hexagonal Fe₃Ge₂Sb (#191) was studied in r2SCAN, where its density equals 7.69 g/cm³, its energy above competing phases equals 64 meV/atom, its cohesive energy equals 4.04 eV/atom and its states at Fermi level equals 0.16 per eV per atom.
monoclinic TaAl₂O₅F (#12) was studied in r²SCAN+D4, where its theoretical band gap equals 4.56 eV.
Within HSEsol, tetragonal Cu₂SiP₂ (#122) is found to have a net magnetic moment of 0.00 μB per atom.
Within r2SCAN, tetragonal V₂BeO₆ (#139) is found to have a density of 1.68 g/cm³, an energy above competing phases of 3 meV/atom and a cohesive energy of 5.93 eV/atom.
KMnVO4 (R-3) was studied in r²SCAN+U, where its volume equals 15.9 Å³ per atom. As measured, KMnVO4 (P21/c) has a volume of 14.10 Å³/atom (293 K, diffraction).
tetragonal CrSeCl (#109) was studied in PBE, where its volume equals 22.3 Å³ per atom.
MgTiCu2 (P4/nmm) was studied in r2SCAN, where its net magnetic moment equals 0.00 μB per atom.
L12 GaPt₃ (#221) was studied in PBE, where its net magnetic moment equals 0.00 μB per atom.
Within PBE against the same mixture, NaAgTiF6 (P-31c) (compare: mixture) is found to have an energy in PBE above the mixture of its competing phases of 27 meV per atom.
InLiSi₂O₆ pyroxene was studied in HSE06, where its volume equals 11.3 Å³ per atom. Experimentally, InLiSi2O6 (C2/c) has a volume of 11.19 Å³/atom (diffraction).
HgCr2S4 (Fd-3m) was studied in r2SCAN, where its formation energy equals -0.85 eV per atom.
Within HSE06, Cu2ZnSiTe4 (I-4) is found to have a theoretical least direct gap of 1.45 eV. In experiments on Cu2ZnSiTe4 (stannite, I-42m), the band gap is 1.47 eV (300 K, direct).